When C14H12Br4 (P-1) at ambient pressure is measured, the volume is 12.28 Å³/atom (100 K, diffraction). When triclinic C14H12Br4 (#2) (under an applied pressure of 0.5 GPa) is calculated with r2SCAN+D3(BJ)-ATM, the average volume per atom is 11.8 A^3/atom.
When tetragonal AlGeTaO6 (#102) is calculated with revPBE0, the calculated smallest valence-to-conduction band gap at the same k-point is 4.512 eV.
In experiments on B (amorphous), the smallest direct gap is 1.38 eV (film, from spectral dependence of imaginary permittivity, optical constants). In experiments on unstrained B (β-rhombohedral, R-3m), the hole mass is 1.8 m_e. When α-B (+2.4% (11-20) biaxial strain) is calculated with HSE06, the calculated smallest valence-to-conduction band gap at the same k-point is 2.511 eV, the reciprocal of the direction-averaged inverse hole effective mass is 0.282 m0, the total energy per atom referenced to zero strain is 14.20 meV atom⁻¹ and the ⟨σ_∥⟩ (tension positive) is 12.94 GPa.
We ran HISS on trigonal TiSnTaSe6 (#156) and found that its mean density of states in a window of roughly ±0.2 eV centred on E_F is 0.247 states/eV per atom.
We ran SevenNet-l3i5 (machine-learned potential) on orthorhombic Ba3BiAs4 (#71) (remark: without LO-TO splitting) and found that its highest optical phonon frequency at Γ is 233 cm^-1.
We ran PBEsol on tetragonal MgV2O4 (#141) (under an applied pressure of 2.5 GPa) and found that its magnetic moment is 0.00 μB per atom.
We ran r2SCAN+D3(BJ) on Hf4O4TeS3 (Pmm2) (remark: doubtful: the cells may differ in a second way, such as a distortion that only some of them made, so their differences needn't come from the stated change) and found that its calculated band gap is 1.06 eV.
We ran GLLB-SC on orthorhombic Si2CN4 (#41) ((010) plane strained biaxially by -4.5%, remaining dimensions unchanged) and found that its electron band mass is 0.83 m0.
When orthorhombic IrCo5Al6 (#65) is calculated with SevenNet-l3i5 (machine-learned potential), the average volume per atom is 12.0 A^3/atom.
When hexagonal Ta2Co3Si (#194) is calculated with r2SCAN, the B_0 is 268 GPa.
We ran optB88-vdW on cubic Sc2Pt6B (#225) and found that its average volume per atom is 15.6 A^3/atom.
When rhombohedral Pb2SnHgTe4 (#166) is calculated with SevenNet-0 (machine-learned potential), the softest optical mode frequency at q = 0 (negative if unstable) is 20.36 cm^-1.
We ran r2SCAN on hexagonal CoGaO3 (#194) and found that its E_f is -1.57 eV/atom.
We ran M06-SX on BeCdSeTe (P-4m2) and found that its calculated smallest valence-to-conduction band gap at the same k-point is 2.236 eV.
When Mo2WN (P63/mmc) is calculated with WC, the mean density of states in a window of roughly ±0.2 eV centred on E_F is 0.687 states/eV per atom.
We ran optB88-vdW on Y4Hf3 (I4/mmm) (remark: doubtful: the average over energy may be far from the value at the Fermi level itself, and can even change the other way) and found that its mean density of states in a window of roughly ±0.2 eV centred on E_F is 1.625 states/eV per atom.
We ran HSE06 on orthorhombic ordered InAs0.5P0.5 (#44) and found that its mean density of states in a window of roughly ±0.4 eV centred on E_F is 0.415 states/eV per atom.
We ran r2SCAN on tetragonal Fe5PtCoNi3 (#99) ((001) plane strained biaxially by +1.6%, remaining dimensions unchanged) and found that its magnetic moment is 1.95 μB per atom.
When tetragonal Ti2WB2 (#127) is calculated with PET-MAD-S 1.6 (machine-learned potential), the B_0 is 207 GPa.
In the lab, FePt3 (Pm-3m) at ambient pressure shows a volume of 14.42 Å³/atom (diffraction). When isoferroplatinum (FePt3) (under an applied pressure of 7.5 GPa) is calculated with MACE-MPA-0 (machine-learned potential) (remark: not the ground state), the average volume per atom is 14.5 A^3/atom.
We ran r2SCAN+D3(BJ) on monoclinic LiTlBr2Cl2 (#8) and found that its calculated smallest valence-to-conduction band gap at the same k-point is 1.835 eV.
When TiAl3Cu12 (Fmm2) (-1% uniaxial strain along [100]) is calculated with PET-OMAD-S (machine-learned potential), the total energy per atom referenced to zero strain is 0.806 meV atom⁻¹ and the uniaxial tensile stress (negative in compression) is -2.149 GPa.
We ran WC on trigonal Hf2C (#164) and found that its mean density of states in a window of roughly ±0.2 eV centred on E_F is 0.680 states/eV per atom and its average band velocity magnitude at E_F is 3.305 10⁵ m/s.
We ran SevenNet-0 (machine-learned potential) on tetragonal TiNi4Al5 (#123) and found that its C44 is 63.81 GPa, its VRH Poisson's ratio is 0.397, its polycrystalline P-wave velocity is 6.320 km s⁻¹, its aggregate shear-wave velocity V_S is 2.614 km s⁻¹ and its θ_D from elastic constants is 375.7 K.